| Crystal | Symmetry | System | observed | Method | Calculated smallest direct gap [eV] |
|---|---|---|---|---|---|
| InVC$_{2}$ | R3m | +4.5% isotropic strain within the (11$\bar{2}$0) plane | - | DFT-PBE | 0.935 |
| ZnIn$_{2}$Se$_{4}$ (zinc indium selenide) | I$\bar{4}$ | -1% isotropic strain within the (001) plane | unstrained ZnIn2Se4 (thiogallate, I-4): smallest direct gap 1.82 eV (300 K, optical) | HSE06@PBE | 1.684 |
| α-cristobalite silica | P4$_{3}$2$_{1}$2 | strained +4.5% in shear between [001] and [100] | unstrained SiO2 (P42/mnm): optical gap 8.75 eV (single crystal, 290 K, optical absorption threshold) | DFT (LDA) | 5.442 |
| SrMgHfTiO6 | F-43m | - | - | DFT-PBEsol | 1.656 |